[MVS] TlCsO2 (11-20) (R-3m), film thickness 7.1 Å: electron affinity = 1.92 eV
[MACE-MPA-0 (machine-learned potential)] NbSrNO2 (P4mm), substitutional arsenic on the nitrogen site (As_N), site fraction 1/8: substitution energy = 2.16 eV
[DFT (r2SCAN)] Al4In3AuBa2 (P-4m2), substitutional silicon on the indium site (Si_In) (4-fold site), 6.67% Si substitution: density of states within about 0.4 eV of the Fermi level = 0.374 states/eV per atom
[DFT (r2SCAN)] NiScC2 (P4/nmm): volume = 10.2 Å³/atom
[vdW-DF-C09] SnSc2Mg (P4/mmm): density of states within about 0.4 eV of the Fermi level = 0.965 states/eV per atom
[DFT-PBEsol] Ca3Au9Sn2 (C2/m), Zr substituting for Ca (18-fold site), 1 in 6 (remark: doubtful): substitution energy = 0.68 eV
[DFT (r2SCAN)] In2O3 (C2/m): hole mass (harmonic mean over directions) = 1.224 m_e
[HSEsol] ordered Sr0.5Ca0.5SnO3 (Pmn21), substitutional nitrogen on the oxygen site (N_O) (site 4 of 4), site fraction 1/24: calculated widest gap near the Fermi level = 2.304 eV, calculated gap between filled and empty levels = 2.304 eV, net spin moment of the cell = 1 μB, largest spin moment on one atom = 0.742 μB
[PET-OMat-S (machine-learned potential)] Cs2As2P (Fmmm): formation energy = -0.45 eV/atom
[DFT (r2SCAN)] Bi2La7SbN2 (I4/mmm), substitutional iron on the bismuth site (Fe_Bi), site fraction 1/4: substitution energy = 4.10 eV
[HISS] CdSiPAs (010) (Cc), film thickness 4.1 Å: electron affinity = 4.12 eV
[hybrid DFT (HSE06)] AuPdCa (C2/m), neutral gold antisite on the calcium site (Au_Ca), 36 atoms per supercell: density of states within about 0.4 eV of the Fermi level = 0.279 states/eV per atom
[DFT-PBEsol] Ni4SrO8 (R-3m), substitutional beryllium on the nickel site (Be_Ni) (site 1 of 2), site fraction 1/8: density of states within about 0.4 eV of the Fermi level = 0.522 states/eV per atom, spin polarisation near the Fermi level = 28.34 %, net spin moment of the cell = 1.711 μB, largest spin moment on one atom = 0.763 μB
[vdW-DF-cx] ordered Ca2Cu3Al0.5In0.5Sn4 (I-42m): density of states within about 0.4 eV of the Fermi level = 0.271 states/eV per atom
[HSE12s] Ga3Zr5, (101)-oriented slab, thickness ≈ 7 Å: calculated band gap = 0.00 eV
[HISS] YSbS3 (010) (P21/m), film thickness 8.1 Å (remark: doubtful: it includes the strain energy of another functional's geometry): surface energy = 0.47 J/m2
[HSEsol] Ga2In (Fd-3m) (remark: doubtful): density of states within about 0.4 eV of the Fermi level = 0.426 states/eV per atom
[DFT (r2SCAN)] TaLaN2O (Pmc21), substitutional calcium on the lanthanum site (Ca_La) (8-fold site), site fraction 1/8: net spin moment of the cell = 1 μB, largest spin moment on one atom = 0.175 μB
[DFT-PBEsol] AgAu3Sc2 (P4mm) (remark: without LO-TO splitting): highest zone-center phonon frequency = 239 cm-1
[DFT (LDA)] PtNi (P3m1): density of states within about 0.2 eV of the Fermi level = 1.653 states/eV per atom, spin polarisation near the Fermi level = -58.90 %, largest spin moment on one atom = 0.772 μB; vs expt.: Ni0.5Pt0.5 (alloy, Fm-3m): ordered moment = 0.28 μB (for Ni, magnetic diffuse neutron scattering)
[hybrid DFT (HSE06)] SnGa2MgN4 (I-42m), substitutional bismuth on the tin site (Bi_Sn), site fraction 1/4 (remark: doubtful: it includes the strain energy of another functional's geometry): substitution energy = 3.15 eV
[DFT (r2SCAN)] Rh3Ru11 (P3m1), substitutional copper on the rhodium site (Cu_Rh) (site 2 of 3), 16.7% Cu substitution: lattice constant a = 2.703 Å, lattice constant c = 29.87 Å, mean distance from the doped site to its 12 nearest neighbours = 2.667 Å, change in volume per atom = -0.381 %
[AM05] wurtzite MgTe (P63mc), substitutional ruthenium on the magnesium site (Ru_Mg), site fraction 1/18: calculated gap between filled and empty levels = 0.161 eV
[r2SCAN+D3(BJ)-ATM] ordered Ga0.2Al0.8P0.2As0.8 (P1), substitutional sulfur on the arsenic site (S_As) (site 4 of 4), site fraction 1/12 (remark: doubtful): substitution energy = 0.22 eV